First-principles data

Experimentally, PtTe (R-3m) has a band gap of 0 eV (a metal, no gap). According to vdW-DF-cx, PtTe [R-3m, #166] has a calculated band gap of 0.00 eV.
According to HSE06, the WCo(11-20) surface [R-3m, #166] (slab thickness = 6.7 Å) has a calculated band gap of 0.00 eV.
According to PBEsol+DMFT, NbRhAl2 [Cmmm, #65] has a calculated band gap of 0.00 eV.
At the DD-RSH-CAM level, lithium aluminate (LiAlO2) [R3m, #160] shows a calculated band gap of 5.96 eV.
At the HSE06 level, Ti2W [I4/mmm, #139] shows a calculated band gap of 0.00 eV.
At the HSE06 level, Hf3ZnO [Cmcm] shows a calculated band gap of 0.00 eV.
When IrP2 (P21/c) is measured, the optical gap is 1.1 eV (300 K, direct). At the HISS level, IrP2 [P21/c] shows a calculated band gap of 1.41 eV.
According to HSE06, the CaPb4S5(010) surface [Immm, #71] (slab thickness = 8.8 Å) has a calculated band gap of 1.73 eV.
At the HSE06 level, ScPt5Sb [P4/mmm] shows a calculated band gap of 0.00 eV.
According to HSE06, the CaAg4Zn2(101) surface [I4/mmm, #139] (slab thickness = 12.5 Å) has a calculated band gap of 0.00 eV.
At the DSH level, NaAg3Al2B2S8 [C2, #5] shows a calculated band gap of 3.87 eV.
At the HSE06 level, the Mg2ZnS2Se(100) surface [Cmc21, #36] (slab thickness = 17.9 Å) shows a calculated band gap of 3.81 eV.
According to r2SCAN, the (100) surface of CaCo2Si2 [I4/mmm] (7.7 Å film) has a calculated band gap of 0.00 eV.
According to HSE06, the MnAu3(100) surface [I4/mmm, #139] (slab thickness = 4.0 Å) has a calculated band gap of 0.00 eV.
At the HSE06 level, the MgSc2O(11-20) surface [R3m, #160] (slab thickness = 6.4 Å) shows a calculated band gap of 0.00 eV.
According to LDA, the (001) surface of SrMgSn [Pnma] (17.5 Å film) has a calculated band gap of 0.00 eV.
At the HSE06 level, ScZrRuFe [F-43m, #216] shows a calculated band gap of 0.00 eV.
According to r²SCAN+SOC, the BaPtZn(11-20) surface [P63/mmc, #194] (slab thickness = 6.6 Å) has a calculated band gap of 0.00 eV.
According to HSE06, a (10-11) slab of Ta6Al7 (roughly 13 angstroms thick) has a calculated band gap of 0.00 eV.
According to PBEsol, AgCuAl3 [I4mm, #107] has a calculated band gap of 0.00 eV.
According to HSE06, the MgYRh(10-10) surface [P-62m, #189] (slab thickness = 6.3 Å) has a calculated band gap of 0.00 eV.
According to PBEsol, the Fe5Ge(11-20) surface [P-3m1, #164] (slab thickness = 4.0 Å) has a calculated band gap of 0.00 eV.
At the HISS level, the TiAg2(10-11) surface [P6/mmm, #191] (slab thickness = 11.1 Å) shows a calculated band gap of 0.00 eV.
At the HISS+SOC level, the (11-20) surface of NaZr2AsTe2 [R-3m] (4.0 Å film) shows a calculated band gap of 0.34 eV.
At the PBEsol level, Mn6Fe3CoNi2 [Cm, #8] shows a calculated band gap of 0.00 eV.
At the HISS+SOC level, the LaScNiP2(10-10) surface [P63mc, #186] (slab thickness = 3.5 Å) shows a calculated band gap of 0.39 eV.
At the HSE12s+SOC level, CsMo3Te3 [P63/m, #176] shows a calculated band gap of 0.00 eV.
At the sX-LDA level, the Ba2AuO2I(11-20) surface [R-3m, #166] (slab thickness = 8.7 Å) shows a calculated band gap of 3.30 eV.
At the HSE06 level, the Zr2TiNb2N5(110) surface [I4mm, #107] (slab thickness = 8.8 Å) shows a calculated band gap of 0.00 eV.
At the HSE06 level, Ag3Hg2In3Se8 [P-4] shows a calculated band gap of 0.62 eV.
According to PBEsol, H2MnOCl2 [Pnma] has a calculated band gap of 1.55 eV.
At the r²SCAN+rVV10 level, Hf2VS6 [R-3, #148] shows a calculated band gap of 0.00 eV.